First-principles data

Within r2SCAN meta-GGA, La2Lu2N3F3 (#6) (-1% biaxial strain in the (001) plane) is found to have a volume of 15.6 Å³ per atom.
In experiments on MgSiN2 (wurtzite-type superstructure, orthorhombic, Pna21), the band gap is 5.6 eV (powder, X-ray absorption and emission spectroscopy). MgSiN2 (#156) was studied in GW (G0W0@PBE), where its theoretical band gap equals 3.15 eV.
CrFe4 (#12) was studied in MEAM (force field) (remark: without LO-TO splitting), where its highest zone-center phonon equals 273 cm⁻¹.
YNbO4 (#115) (at 10 GPa) was studied in SCAN, where its hole mass (harmonic mean over directions) equals 1.335 m_e.